First-principles data

When K3Bi2O2F5 in I4/mmm is calculated with DD-r²SCANH with spin-orbit coupling, the calculated Eg is 6.2 eV. We ran PBEsol+Gutzwiller on SrLa3FeN4 in P4/nmm and found that its m*/m_band (Gutzwiller approximation) is 1.90, its electronic specific heat coefficient per formula unit (Gutzwiller approximation) is 39.9 mJ/(mol K²) and its r.m.s. on-site magnetic moment per Cartesian component at the largest-moment site (Gutzwiller method) is 1.97 Bohr magnetons. We ran r2SCAN meta-GGA on PrPt in Cmcm and found that its heat of formation is -1.2 eV/atom. Experiment gives it a formation enthalpy of -206.9 kJ/mol (298 K, high temperature calorimetry). When LaHSe in P-6m2 is calculated with HSE06 hybrid DFT, the calculated Eg is 2.7 eV. When cubic ZnIn2S4 is calculated with HSE06+D3, the cell volume per atom is 21 Å³/atom. Experiment gives it a volume of 21.21 Å³/atom (diffraction). We ran r2SCAN meta-GGA on KTcCl4 in Cm and found that its cell volume per atom is 27 Å³/atom. When NiMnTi2O6 in P1 is calculated with r²SCAN+U, the mass per unit volume is 4.81 g/cm3 and the ΔE vs. competing phases is 42 meV atom⁻¹. When Na5ScO2F4 in P-3m1 is calculated with r2SCAN meta-GGA, the net spin moment is 0.0 Bohr magnetons per atom. We ran r2SCAN meta-GGA on BaPbF4 in I41/amd and found that its heat of formation is -3.4 eV/atom. We ran DFT (PBE) on CeOsZn11 in C2/m and found that its maximum local magnetic moment is 0.71 Bohr magnetons, its μ_0M_s is 0.00 T, its absolute DOS spin polarization at EF is 0.0 % and its ferromagnetic stabilization energy relative to the lowest competing magnetic order is -4 meV per magnetic atom. When MnTi6TeO16 in Cmm2 is calculated with r²SCAN+U, the heat of formation is -2.8 eV/atom. When Fe2NiIrAl in I4mm is calculated with r2SCAN meta-GGA, the net spin moment is 1.4 Bohr magnetons per atom.